Simulation summary

AgSn2 [Fm-3m], +0.8% biaxial strain in the (111) plane by r2SCAN+SOC → E_strained − E_unstrained -0.244 meV atom⁻¹, average in-plane stress (σxx + σyy)/2 (tensile > 0) -0.144 GPa
ZrTaAl4 [F-43m] by GGA-PBEsol → room-temperature resistivity 21.3 μΩ cm
rhombohedral tungsten disulfide by PET-OMAD-S+D3(BJ) (machine-learned potential) → volume per atom 16.5 Å³/atom [observed: volume 17.74 Å³/atom (diffraction)]
rock-salt beryllium sulfide by QSGW → computed VBM–CBM gap 2.03 eV [observed: BeS (F-43m): band gap 5.5 eV]
orthorhombic HgCd₃Se₂Te₂ [Amm2, orthorhombic] by r²SCAN → computed smallest direct gap 0.429 eV
ScAlN2 [R-3m], at 10 GPa by PET-OMAD-S (machine-learned potential) → volume per atom 9.3 Å³/atom
monoclinic TlCdFBr₂ [P2₁/m, monoclinic] by vdW-DF3-opt1 → volume per atom 26.4 Å³/atom
hexagonal Sc₄SnC₂Se [P6̄m2, hexagonal] by LDA → density of states N(E) averaged over approximately EF ± 0.2 eV 0.267 states/eV per atom
rhombohedral Pb₃SnS₄ (lead tin sulfide) [R3̄m, rhombohedral], -1.2% biaxial strain in the (0001) plane by GGA-PBEsol → E_strained − E_unstrained 1.896 meV atom⁻¹, average in-plane stress (σxx + σyy)/2 (tensile > 0) -1.012 GPa
Zn2Cd3In2S8 [F222] by MS0 → computed VBM–CBM gap 1.75 eV
monoclinic Lu₂C₃N₆ [C2/m, monoclinic] by PET-OMAD-S (machine-learned potential) → G_VRH 35.91 GPa, VRH Young's modulus 96.01 GPa, Poisson's ratio (Hill) 0.337, polycrystalline longitudinal sound velocity 4.922 km s⁻¹, transverse acoustic velocity vT in polycrystalline form 2.441 km s⁻¹, θD from elastic constants 358.5 K
BaSO3 [P21/m], on the lattice of BaSeO3 by LAK → computed smallest direct gap 4.962 eV
tetragonal Zr-Pd-Au compound ZrPd₂Au [I4/mmm, tetragonal] by EAM (force field) → bulk modulus B0 155 GPa
tetragonal Al-La compound Al₄La [I4/mmm, tetragonal] by HSE06 (remark: doubtful: it includes the strain energy of another functional's geometry) → formation energy per atom -0.22 eV/atom [observed: Al4La (β'): formation enthalpy -176 kJ/mol]
monoclinic Sn₂Pt₂S₆TeSe [Cm, monoclinic] by MS1 → computed VBM–CBM gap 0.97 eV
orthorhombic zirconium germanate [Cmmm, orthorhombic] by GGA-PBEsol → me* 0.37 mₑ
rhombohedral Be₃ZnSeTe₃ [R3m, rhombohedral] by SCAN+rVV10 (remark: doubtful: it includes the strain energy of another functional's geometry) → formation energy per atom -0.49 eV/atom
monoclinic BaSr₂Ca₂O₅ (barium strontium calcium oxide) [C2/m, monoclinic] by HISS+SOC → computed VBM–CBM gap 5.18 eV
hexagonal Ba-Cu-Au compound Ba₂CuAu [P6₃/mmc, hexagonal], -0.75% uniaxial strain along [1-100] by LDA (remark: doubtful: this method may have relaxed the cell to another structure than the given one) → density of states N(E) averaged over approximately EF ± 0.2 eV 0.530 states/eV per atom, E_strained − E_unstrained -2.364 meV atom⁻¹, uniaxial normal stress (compression negative) 0.423 GPa
tetragonal BeAg₂TiS₄ (beryllium silver titanium sulfide) [I4̄2m, tetragonal] by PET-OMAD-S (machine-learned potential) → bulk modulus B0 76 GPa
cubic Ti-Cr compound TiCr₂ [Fd3̄m, cubic], +2.25% shear strain between [001] and [110] by TM → density of states N(E) averaged over approximately EF ± 0.2 eV 0.526 states/eV per atom, E_strained − E_unstrained 1.751 meV atom⁻¹, τ_shear 1.917 GPa
hexagonal CuZnAs (copper zinc arsenide) [P6₃mc, hexagonal], +1.6% biaxial strain in the (11-20) plane by GGA-PBEsol (remark: without LO-TO splitting) → highest optical phonon frequency at Γ 229 1/cm
orthorhombic AcBr₂I [Cmcm, orthorhombic], +1% uniaxial strain along [010] by PBE0 → computed VBM–CBM gap 4.50 eV
monoclinic NaLiCa₂SbP [Pm, monoclinic] by HSE06 → mean bond length at the Sb site for 8-fold coordination 3.051 Å
L12 TiRh₃, +3% uniaxial strain along [001] by GGA-PBEsol → computed VBM–CBM gap 0.00 eV [observed: unstrained TiRh3 (Pm-3m): band gap 0 eV (a metal, no gap)]
trigonal SrAg₂S₂ (strontium silver sulfide) [P3̄m1, trigonal] by LDA → bulk modulus B0 73 GPa
Zn6S3Se2Te [P-4m2] by r²SCAN (remark: without LO-TO splitting) → highest optical phonon frequency at Γ 313 1/cm
monoclinic CSi₃ [Cm, monoclinic] by HSE06 → computed VBM–CBM gap 0.00 eV
monoclinic ZrTiGeSi₃ [C2, monoclinic] by PET-OMat-S (machine-learned potential) → G_VRH 86.63 GPa, VRH Young's modulus 209.7 GPa, Poisson's ratio (Hill) 0.210, polycrystalline longitudinal sound velocity 6.789 km s⁻¹, transverse acoustic velocity vT in polycrystalline form 4.113 km s⁻¹, θD from elastic constants 537.1 K
Mg2CdZnTe4 [Pmm2], +2.25% shear strain between [010] and [100] by GW (G0W0@HSE06) → computed smallest direct gap 2.849 eV
RaAuOF [P4/nmm] by PET-MAD-S 1.6 (machine-learned potential) (remark: doubtful: it relaxed to a cell whose proportions differ from the given one's by over 8%) → elastic modulus C11 138.7 GPa, elastic modulus C12 119.6 GPa, elastic modulus C13 40.95 GPa, elastic modulus C33 170.5 GPa, elastic modulus C44 -5.28 GPa
rhombohedral MgAcGeBr [R3̄m, rhombohedral], at 1 GPa by DD-PBE0 → computed smallest direct gap 1.571 eV